First-principles data

- SrIn$_2$N$_2$(11$\bar{2}$0) slab (#194), slab thickness = 3.5 Å: DFT-HSE06 E$_{vac}$ − E$_{CBM}$ 1.94 eV
- CoCu2Al3 (P3m1), (11-20) surface, 8.2 Å film: DFT-r2SCAN specific surface energy 1.48 J/m^2
- AuAgF$_5$ (#15), Zn replacing Ag, substitution level 1/4: r2SCAN+D3(BJ) substitutional energy -3.69 eV
- L12 PtCu$_3$(311) slab, slab thickness = 4.4 Å: DFT-r2SCAN electron work function 4.96 eV
- ScNi$_2$Ga(110) slab (#225), slab thickness = 10.5 Å: DFT-HSE06 electron work function 3.83 eV
- RuIr$_2$NiAl$_4$ (#99), neutral Ru antisite on the Ir site (14-fold site), 32-site supercell, all Δμ = 0 relative to the elemental phases: TPSS (remark: doubtful: it includes the strain energy of another functional's geometry) E$_{form}$ 0.19 eV
- Zr2FeZn (Cmmm): PBEsol+DMFT maximum long-time d-shell magnetic moment in the paramagnetic phase 0.688 μB, max. d-shell μ$_{inst}$ 1.834 μB, effective mass enhancement 1.728
- TiSi$_3$O$_8$ (#156): BEEF-vdW directional harmonic mean hole mass ⟨1/m$_h$*⟩⁻¹ 1.545 m0
- NaBaAgSnS$_4$ (#82): DFT-r2SCAN lattice constant a 7.122 Å, c 8.153 Å
- ZnTiO3 (P-1), (010) surface, 9.7 Å film: DFT-PBEsol ionization potential (IP) 7.19 eV
- YPtSn (P31m), La substituting for Y, 1 in 9: DFT-HSE06 substitutional energy 0.22 eV
- Nb$_2$W$_2$Mo$_3$C$_7$ (#156): r2SCAN+SOC DOS near E$_F$ (about ±0.4 eV) 0.346 states/eV per atom
- ZrNb$_5$N$_6$ (#155), neutral Nb vacancy (site 2 of 2), 48 atoms per supercell: DFT-r2SCAN DOS near E$_F$ (about ±0.4 eV) 0.272 states/eV per atom
- Hf$_3$P(100) slab (#82), slab thickness = 10.6 Å: DFT-HSE06 electron work function 3.41 eV
- Rh$_5$Sn$_3$ (#65), Ga replacing Sn (8-fold site), substitution level 1/12: DFT-HSE06 DOS near E$_F$ (about ±0.4 eV) 0.366 states/eV per atom
- Ni$_2$ZnAl$_2$ (#127), neutral Ni antisite on the Zn site, 30 atoms per supercell: LAK DOS near E$_F$ (about ±0.4 eV) 0.318 states/eV per atom
- SrAuIn(100) slab (#62), slab thickness = 3.8 Å: DFT-r2SCAN specific surface energy 0.81 J/m^2
- tantalum monoarsenide(11$\bar{2}$0) slab (#194), slab thickness = 10.0 Å: r2SCAN+D3(BJ)-ATM specific surface energy 1.96 J/m^2
- CaBi$_2$F$_8$(101) slab (#139), slab thickness = 10.0 Å: DFT-r2SCAN ionization potential (IP) 8.04 eV
- Pd$_2$NiAu(11$\bar{2}$0) slab (#166), slab thickness = 5.5 Å: DFT-HSE06 (remark: doubtful: the cells may be in different spin or electronic states, so their differences needn't come from the stated change) magnetic moment 0.40 μB/atom
- CaPdSn (#157), Cu replacing Pd (next to 6 Ca and 3 Sn), substitution level 1/9: DFT-HSE06 substitutional energy 1.45 eV
- ceria (cerium(IV) oxide) (#225), C replacing O, 6.25% C doping: DFT-HSE06 (remark: doubtful) theoretical largest energy gap near the Fermi level 0.997 eV [experiment: undoped CeO2 (fluorite, Fm-3m): band gap = 3.2 eV (single crystal, UV-visible absorption)]
- Ta3TiC4 (I4/mmm), Hf substituting for Ti, 1 in 4: DFT-PBEsol DOS near E$_F$ (about ±0.4 eV) 0.306 states/eV per atom
- SnGe$_6$Si (#38), neutral Ge antisite on the Si site, 32-site supercell, all Δμ = 0 relative to the elemental phases: PET-OMat-S (machine-learned potential) E$_{form}$ -0.09 eV